Computed values

According to an estimate of Ce³⁺'s light (r²SCAN+U ΔSCF and a learned potential's force constants, scaled to measurement), La3Al5SiO14 (space group P3) has a predicted energy of the 5d–4f luminescence of Ce³⁺ of 3.07 eV.

According to an estimate of Ce³⁺'s light (r²SCAN+U ΔSCF and a learned potential's force constants, scaled to measurement), tetragonal Al2 Ba1 Hf2 Mg1 O12 Y2 (space group I-42d) has a predicted energy of the 5d–4f luminescence of Ce³⁺ of 2.68 eV.